Simulation summary

Formula & Space group & Case & Theory & Remark & Calculated band-gap energy [eV] & experimental value \\
\hline
sodium tantalum selenide (Na3TaSe4) & I-42m & - & HSEsol & - & 3.10 & - \\
B2Al2P3Sb & Cm & - & WC & - & 0.42 & - \\
zirconium monosulfide & P4/nmm & +3% equibiaxial strain in (110), other strain components zero & GGA-PBEsol & - & 0.00 & unstrained ZrS (NaCl type, Fm-3m): band gap = 0 eV (a metal, no gap) \\
Co-Cu compound Co3Cu5 & Pmm2 & - & HSE & - & 0.00 & - \\
silicon(IV) oxide & P21 & +3% shear, axes [100] and [010] & DD-PBE0 & - & 10.29 & unstrained SiO2 (quartz, P3121): band gap = 9.0 eV (approximate) \\
KHg2PSe4 & I222 & - & HSE & - & 0.94 & - \\
rhombohedral chromic chloride & - & - & TPSS & - & 1.99 & optical gap = 1.76 eV (single crystal, low-temperature absorbance) \\
Nb-Mo-Cu compound Nb3Mo2Cu & P4/mmm & - & DFT-LDA & - & 0.00 & - \\
Ta-Os compound Ta3Os & Pm-3n & - & HSE & - & 0.00 & - \\
lithium technetium fluoride (Li2TcF6) & P-3m1 & - & GGA-PBEsol & - & 0.00 & - \\
Cd4SnSTe2Se2 & C2/m & - & N12 & - & 0.00 & - \\
molybdenum tungsten platinum silicide (MoWPt4Si6) & Pm & -2% isotropic strain within the (001) plane & r²SCAN & - & 0.00 & - \\
HfSn2S5Se & Cm & - & MS2 & - & 0.88 & - \\
gallium aluminum nitride (Ga2AlN3) & P3m1 & -2% isotropic strain within the (0001) plane & r²SCAN & - & 2.94 & Ga2AlN3 (alloy, P63mc): band gap = 4.09 eV (film, photoluminescence peak) \\
C8H6Br4 & P-1 & at 2 GPa & HSE06+D3 & - & 3.96 & - \\
In3Ga2As3Sb2 & I-4m2 & -2.4% [100] uniaxial strain, lateral dimensions fixed & sX-LDA & - & 0.00 & - \\
AgFe2SbTe4 & I-42m & - & HSE & not the ground state; doubtful & 0.63 & - \\
NaCuBi2O2Se2 & P-4m2 & - & sX-LDA & - & 1.41 & - \\
Ti7Mo6 & R-3m & -0.75% biaxial strain in the (0001) plane & GGA-PBEsol & - & 0.00 & - \\
C38H22 & P21/c & at 2 GPa & HSE06+D3 & - & 1.84 & - \\
YBrClI & P-1 & -0.5% [010] uniaxial strain & DFT-LDA & - & 2.37 & - \\
scheelite-type LuVO4 & I41/a & - & SG4 & - & 2.52 & LuVO4 (I41/amd): band gap = 3.8 eV (single crystal) \\
Sc-Co-Ag compound Sc3CoAg2 & P4/mmm & +0.75% isotropic strain within the (001) plane & PBEsol+DMFT & - & 0.00 & - \\
MoNiB2 & Pnma & - & r²SCAN & - & 0.00 & - \\